Within revPBE0, Na₂H₂SSe in Pm is found to have a computed min. direct gap of 4.802 eV. Within LDA, Hf3GeO8 in P-43m is found to have a computed min. direct gap of 4.375 eV. cubic BAs in F-43m was studied in evGW0@r2SCAN, where its computed min. direct gap equals 4.325 eV. As measured, BAs (F-43m) has a smallest direct gap of 4.12 eV (zinc blende, 300 K, spectroscopic ellipsometry). InGa₅Sb₆ in P3m1 was studied in HSE06, where its computed min. direct gap equals 0.438 eV and its orientationally averaged effective hole mass (harmonic average) equals 0.086 mₑ. Cs2AuAs in Cmcm was studied in r2SCAN, where its computed min. direct gap equals 1.249 eV. Al2PSb in R3m (-1.2% biaxial strain in the (0001) plane) was studied in HSE06, where its computed min. direct gap equals 1.128 eV. BaPdO₃ in P6₃mc was studied in PBEsol, where its computed min. direct gap equals 1.723 eV. KBrF₆ in R-3 (at the lattice parameters of KClF₆) was studied in PBEsol, where its computed min. direct gap equals 3.926 eV. Within LC-ωPBE, Al₂CS in P-4m2 is found to have a computed min. direct gap of 7.131 eV. Within DD-RSH-CAM, Cs₂SeF₂Cl₄ in I4/mmm (uniaxially strained by +2.25% along [110], zero transverse strain) is found to have a computed min. direct gap of 5.279 eV. Within HSE03, ScInS2 in R3m is found to have a computed min. direct gap of 2.043 eV. Ag₂PbO₂ in C2/c was studied in PBEsol, where its computed min. direct gap equals 1.349 eV.